Computed values

Compound	Symmetry	Case	Theory	Remark	Result	experiment
manganese carbonate	P2/c	-	HSE06 hybrid DFT	not the ground state	cell volume per atom 10.8 A^3/atom	MnCO3 (R-3c): volume 10.32 Å³/atom (diffraction)
Cu2Sb-type manganese aluminum germanide	P4/nmm	substitutional Cu impurity at the Mn site (Cu_Mn), 1 in every 8 substituted	r2SCAN+rVV10	-	substitution energy E_sub 0.87 eV	-
Al1 Si2 Ta5	I4/mcm	neutral H interstitial (Hᵢ), 32-atom supercell, elemental reference states	AM05	doubtful: it includes the strain energy of another functional's geometry	E_f -0.57 eV	-
ZnAlNO	Pca21	-	DFT (PBEsol)	-	E_f -1.56 eV per atom	-